First-principles data

Q: What does HSE06@PBE give for a 2D sheet of ordered GaSe$_{0.25}$S$_{0.75}$ (uniaxial ΔL/L$_0$ = -1.6% along the in-plane direction orthogonal to a shortest lattice vector)?
A: The calculated E$_g$ is 3.22 eV.

Q: What does DFT (PBEsol) give for ordered LiIn$_{0.5}$Ga$_{0.5}$O$_2$ in P2/m, no. 10 (remark: doubtful)?
A: The hole effective mass (harmonic mean over directions) is 1.218 m0.

Q: What does DFT (PBE) give for ordered Sn$_{0.1}$Si$_{0.4}$Ge$_{0.5}$ in I$\bar{4}$m2, no. 119 ((001) biaxial strain, ε$_∥$ = +3%, ε$_⊥$ = 0)?
A: The average distance from each atom to its closest neighbor is 2.508 Å, the minimum first-shell distance around Sn is 2.659 Å and the largest Sn–ligand distance in the first coordination shell is 2.659 Å.

In the lab, Os2Si3 (orthorhombic, Pbcn) shows a band gap of 2.3 eV.
Q: What does HSE06 hybrid DFT give for Os2Si3 in P-4c2?
A: The calculated E$_g$ is 1.34 eV.

Task: estimate the PBE+D3(BJ) result for ordered W$_{0.5}$Mo$_{0.5}$S$_{0.25}$Se$_{1.75}$ in Cm, no. 8 ((100) biaxial strain, ε = -0.75%).
Answer: lattice constant a 26.09 Å, lattice constant b 3.237 Å, c 5.605 Å, volumetric mass density 8.222 g/cm³, average distance from each atom to its closest neighbor 2.493 Å and minimum first-shell distance around W 2.405 Å

Q: What does MACE-MPA-0+D3(BJ) (machine-learned potential) give for ordered Ti$_{0.5}$Zr$_{0.5}$O$_2$ in R$\bar{3}$m, no. 166?
A: The atomic volume is 10.2 Å^3/atom.

Q: What does DFT (PBEsol) give for a 2D sheet of Sn$_3$SO$_6$?
A: The conduction-band effective mass is 0.54 m0.

Task: estimate the DFT-LDA result for SbBP$_2$ in P$\bar{3}$m1, no. 164.
Answer: atomic volume 16.9 Å^3/atom

Task: estimate the SevenNet-0 (machine-learned potential) result for InGa3As4 in Amm2.
Answer: atomic volume 25.2 Å^3/atom

Task: estimate the WC result for ordered GaP$_{0.25}$As$_{0.25}$Sb$_{0.5}$ in I$\bar{4}$, no. 82 (cell parameters taken from In$_4$PAsSb$_2$).
Answer: calculated E$_g$ 0.00 eV

Task: estimate the GLLB-SC result for a 2D sheet of CuAlI$_4$ (+0.5% in-plane biaxial strain).
Answer: conduction-band effective mass 0.56 m0

Q: What does SevenNet-0 (machine-learned potential) give for NbMoCSi in P3m1, no. 156 (57% unlike-species pairs, P3m1 ordering)?
A: The total energy with respect to the P3m1 configuration with 14% unlike-atom pairs is -28.50 meV per atom.

Task: estimate the r2SCAN+D3(BJ) result for BAlAsSb in R3m, no. 160.
Answer: formation energy from the elements -0.05 eV atom⁻¹

Q: What does DFT (PBE) give for SrPbSn$_2$O$_6$ in Amm2, no. 38 (+1.5% axial strain in the [010] direction)?
A: The E$_{strain}$ is 1.525 meV per atom and the longitudinal stress in uniaxial tension (+) or compression (−) is 2.509 GPa.

Q: What does DFT (PBEsol) give for LiNbO3-type LiTaO$_3$ ((0001) biaxial strain, ε = +0.75%)?
A: The relative change in the (0001) interplanar spacing is -0.454 %.

Task: estimate the HSE06 hybrid DFT result for a 2D sheet of GeS (cell parameters taken from GeSe).
Answer: VBM depth below vacuum 5.42 eV

In the lab, unstrained Ta2O5 (Pmmm) shows a volume of 12.73 Å³/atom (diffraction).
Q: What does DFT (PBEsol) give for Ta$_2$O$_5$ in Pmmn, no. 59 (+1.5% axial strain in the [001] direction)?
A: The atomic volume is 14.0 Å^3/atom.

Task: estimate the PET-OMAD-S (machine-learned potential) result for Sc$_2$AlN$_3$ in Immm, no. 71 (shear strain of +6.75% between the [001] and [100] directions) (remark: without LO-TO splitting).
Answer: highest-frequency Γ mode without LO–TO splitting 678 cm⁻¹

Task: estimate the DFT (PBE) result for BiAlO$_3$ in R3m, no. 160 ((0001) biaxial strain, ε$_∥$ = -3%, ε$_⊥$ = 0).
Answer: conduction-band effective mass 0.29 m0

Q: What does DFT (PBEsol) give for AgInSn in Amm2, no. 38?
A: The formation energy from the elements is -0.01 eV atom⁻¹.

When CrO2 (P42/mnm) is measured, the volume is 9.50 Å³/atom (diffraction).
Q: What does MACE-MPA-0 (machine-learned potential) give for fluorite-type CrO2 in Fm-3m?
A: The atomic volume is 9.6 Å^3/atom.

Task: estimate the rVV10 result for PdCdSb$_3$ in I4mm, no. 107.
Answer: volumetric mass density 7.573 g/cm³, average distance from each atom to its closest neighbor 2.914 Å, lattice constant a 3.838 Å, c 17.39 Å and mean distance between the palladium site and the 10 closest atoms 3.049 Å

As measured, GeSb4Te7 (amorphous) has an optical gap of 0.5 eV (film, optical transmission).
Q: What does rev-vdW-DF2 give for hexagonal GeSb4Te7 in P-3m1 (+2.25% shear strain between [11-20] and [0001]) (remark: doubtful: the gap is so narrow that the bands may be crossed or inverted)?
A: The calculated E$_g$ is 0.10 eV.

Task: estimate the r2SCAN meta-GGA result for HfZrC2 in R-3m.
Answer: density of states N(E) averaged over approximately E$_F$ ± 0.2 eV 0.124 states/eV per atom